{"compound": "cubic lanthanum cobaltite", "system": "at 3 GPa", "experimental value": "LaCoO3 (Pm-3m) at ambient pressure: volume = 11.15 Å³/atom (diffraction)", "method": "DFT-PBEsol", "volume [Å³/atom]": 10.6}
{"compound": "AgHf₂", "space_group": "I4/mmm, tetragonal", "method": "DFT-r2SCAN", "volume [Å³/atom]": 20.5}
{"compound": "2H-tungsten ditelluride", "space_group": "P6₃/mmc, hexagonal", "system": "-0.75% biaxial strain in the (0001) plane", "method": "rev-vdW-DF2", "volume [Å³/atom]": 25.2}
{"compound": "Cr₂La₂O₇", "space_group": "Cc, monoclinic", "method": "PBE+U", "volume [Å³/atom]": 12.8}
{"compound": "Ta3Si", "space_group": "P42/n", "system": "-0.8% uniaxial strain along [001]", "method": "DFT-r2SCAN", "volume [Å³/atom]": 16.7}
{"compound": "Bi₃Eu", "space_group": "P4/mmm, tetragonal", "system": "-0.75% biaxial strain in the (001) plane", "method": "DFT-r2SCAN", "volume [Å³/atom]": 31.1}
{"compound": "GeO₆SiTi", "space_group": "P2, monoclinic", "system": "-1.2% uniaxial strain along [001]", "method": "rigid-ion Morse (force field)", "volume [Å³/atom]": 16.6}
{"compound": "Al₂BiP", "space_group": "R-3m, rhombohedral", "system": "+1.2% biaxial strain in the (0001) plane", "method": "PET-MAD-S 1.6 (machine-learned potential)", "volume [Å³/atom]": 20.9}
{"compound": "ordered AlP₀.₆As₀.₄", "space_group": "R3m, rhombohedral", "system": "+3% biaxial strain in the (0001) plane", "method": "DFT-PBEsol", "volume [Å³/atom]": 22.4}
{"compound": "ordered Ga₀.₇₅Al₀.₂₅N", "space_group": "P-43m, cubic", "system": "-0.8% biaxial strain in the (001) plane", "method": "DFT-PBEsol", "volume [Å³/atom]": 11.1}
{"compound": "F₃HgPb", "space_group": "R3c, rhombohedral", "method": "DFT-PBE", "volume [Å³/atom]": 18.6}
{"compound": "BaCaNb₂O₆", "space_group": "P4/mmm, tetragonal", "system": "at 10 GPa", "method": "DFT-PBEsol", "volume [Å³/atom]": 12.4}
{"compound": "Ge₃MnS₂Se₂", "space_group": "Imm2, orthorhombic", "system": "-3% biaxial strain in the (001) plane", "method": "DFT-PBE", "volume [Å³/atom]": 19.8}
{"compound": "ordered W₀.₅Mo₀.₅S₂", "space_group": "P-6m2, hexagonal", "method": "PBE+D3(BJ)", "volume [Å³/atom]": 17.3}
{"compound": "Mn2CoNi2", "space_group": "I4mm", "method": "MACE-MPA-0 (machine-learned potential)", "volume [Å³/atom]": 11.0}
{"compound": "HgK₂O₂", "space_group": "I4/mmm, tetragonal", "system": "-0.5% uniaxial strain along [110]", "experimental value": "unstrained HgK2O2 (I4/mmm): volume = 21.42 Å³/atom (diffraction)", "method": "PET-OMat-S (machine-learned potential)", "volume [Å³/atom]": 22.5}
{"compound": "B20 cobalt monosilicide", "system": "at 4 GPa", "method": "DFT-PBE", "volume [Å³/atom]": 10.7}
{"compound": "AsN₄Si₂Tl", "space_group": "I-4, tetragonal", "system": "at 4 GPa", "method": "PET-OMat-S (machine-learned potential)", "volume [Å³/atom]": 12.6}
{"compound": "CrMnO3", "space_group": "R3", "method": "DFT-PBE", "volume [Å³/atom]": 9.9}
{"compound": "CdO₂Sn", "space_group": "P4/nmm, tetragonal", "method": "rVV10", "volume [Å³/atom]": 17.0}
{"compound": "fluorite magnesium fluoride", "experimental value": "MgF2 (P42/mnm): volume = 10.87 Å³/atom (diffraction)", "method": "DFT-PBE", "volume [Å³/atom]": 10.4}
{"compound": "MoReSe₄", "space_group": "P-6m2, hexagonal", "system": "at 3 GPa", "method": "r2SCAN+D3(BJ)", "volume [Å³/atom]": 19.3}
{"compound": "AsGa₃Sb₂", "space_group": "I-4m2, tetragonal", "system": "+3% biaxial strain in the (001) plane", "method": "MACE-MPA-0 (machine-learned potential)", "volume [Å³/atom]": 28.4}
{"compound": "TlCu4Se3", "space_group": "P4/mmm", "system": "-1% uniaxial strain along [001]", "method": "DFT-PBEsol", "volume [Å³/atom]": 18.5}